tetragonal SrCaSn2N4 in P4mm / PBEsol / calculated direct gap Eg,dir: 1.040 eV
tetragonal LaNiGe2Sn in I4mm / PET-OMat-S (machine-learned potential) / elastic stiffness c44: 22.76 GPa / isotropic Poisson ratio (VRH): 0.348 / polycrystalline longitudinal elastic wave velocity vl: 3.955 km s⁻¹ / polycrystalline transverse sound velocity: 1.909 km s⁻¹ / θD from elastic constants: 231.8 K
hexagonal VNbC2 in P-6m2 / r²SCAN+SOC / ΔEf: -0.48 eV/atom
rhombohedral ZnGaAsS in R3m / HISS / V/N: 21.1 Å³/atom
monoclinic Hg4SSe2Te in C2/m, constrained to the Sn4SSe2Te lattice / r2SCAN / density of electronic states g(E) within roughly 0.2 eV on either side of the Fermi level: 0.325 states/eV per atom
kesterite Cu2ZnSnSe4 in I-4, biaxially strained by +1% in the (100) plane / PBEsol / V/N: 22.8 Å³/atom [expt.: unstrained Cu2ZnSnSe4 (I-42m): volume 22.93 Å³/atom (diffraction)]
rhombohedral KRb2ScCl6 in R-3 / HSE06+BSE / lowest direct exciton binding energy: 2.237 eV / photon energy of the first optically allowed exciton resonance: 3.941 eV / n at 589 nm including e–h interaction: 1.764
rhombohedral Mg3Zn4S5Se2 in R3m / HSE06 / calculated direct gap Eg,dir: 2.953 eV